Compound; Symmetry; System; Theory; Remark; E_f [eV atom⁻¹]; measured
Rb2LaInTe4; P2/m; -; MS1; -; -1.07; -
Al1 La2 Li3 Sn4; P4̄m2; -; PET-OMat-S (machine-learned potential); -; -0.59; -
ordered Zr₀.₇₅Ti₀.₂₅Se₂; Imm2; -; r2SCAN meta-GGA; -; -1.36; -
Br5 Ca1 Ti1; C2/c; -; N12; -; -1.39; -
Fe2 Pd1 Ti3; P4/mmm; -; HSE06 hybrid DFT; doubtful: it includes the strain energy of another functional's geometry; -0.16; -
Co6 Hf2 Sc3 Ta1; Cmmm; -; r2SCAN meta-GGA; -; -0.37; -
Ag1 Ca1 Cl1 Te1; R3̄m; -; PET-MAD-S 1.6+D3(BJ) (machine-learned potential); -; -1.55; -
Ge2Bi2Te5; P1; P1 order with 61% unlike pairs; PET-OMat-S (machine-learned potential); -; -0.12; Ge2Bi2Te5 (P-3m1): formation enthalpy = -210 kJ/mol (powder, 298 K, EMF of concentration cells)
Mo3 S2 Se2 Te2; P3m1; -; rev-vdW-DF2; -; -0.60; -
delta-AuSn; P6₃/mmc; -; WC; -; -0.22; formation enthalpy = -30.5 kJ/mol, or -0.158 eV per atom (at 273 K, by metal solution calorimetry)
BaLaMnO4; I4mm; -; r2SCAN meta-GGA; -; -3.01; -
ZnCrO2; Cmmm; -; DFT (PBEsol); -; -1.22; -
Ag1 Se1 Tl1; P4/nmm; -; r2SCAN+rVV10; -; -0.30; Ag1 Se1 Tl1 (phase not stated): formation enthalpy = -75.8 kJ/mol (298 K, EMF)
Mo1 Ta1 W5; Fmm2; -; GAM; -; -0.02; -
C14H4S12; P-1; -; MS0; doubtful: it includes the strain energy of another functional's geometry; 0.27; -
Bi1 Co3; I4/mmm; -; r2SCAN meta-GGA; -; 0.51; -
Al1 Cd1 Ga1 Pd5; I4mm; -; DFT (PBEsol); -; -0.62; -
MgPd4O8; R-3m; -; DFT-LDA; doubtful: it includes the strain energy of another functional's geometry; -0.95; -
Br3 Cs1 Li2; P4̄m2; -; AM05; -; -1.77; -
B1 titanium carbide; -; -; r2SCAN meta-GGA; -; -1.04; formation enthalpy = -184.1 kJ/mol (298.15 K, oxygen bomb calorimetry)
Cd1 Cl6 Cs1 Ga1; P312; -; PBEsol+D3(BJ); -; -1.45; -
ordered Nb₃Al₀.₅Ga₀.₅; Pm3̄; -; DFT (PBEsol); -; -0.20; -
Co6 Nb4 Ta3; R3̄m; -; optB86b-vdW; doubtful: it includes the strain energy of another functional's geometry; -0.26; -
Hg1 S3 Se2 Zn4; Imm2; -; PET-MAD-S 1.6 (machine-learned potential); -; -0.79; -
Pt2 S2 Se4 Ti1; Cm; -; r2SCAN+D3(BJ); -; -0.75; -
Cl6 Cu1 Na2 Sn1; R3; -; WC; -; -1.40; -
Cd2 Mg3 S3 Se2; Imm2; -; SCAN; doubtful: it includes the strain energy of another functional's geometry; -1.24; -
Cr1 La1 N2; P3₁21; -; MACE-MPA-0 (machine-learned potential); -; -1.07; -
Zr2TiCN2; P3m1; -; DFT (PBEsol); -; -1.61; -
Cr1 Fe2 Mo1 Ti4; P4/mmm; -; r2SCAN meta-GGA; doubtful: the cells may be in different spin or electronic states, so their differences needn't come from the stated change; -0.02; -
Al1 Lu4 N1 O8 Si1; P2₁/c; -; DFT (PBEsol); -; -3.18; -
Ba2MoWO6; Fm-3m; -; r2SCAN meta-GGA; -; -2.69; -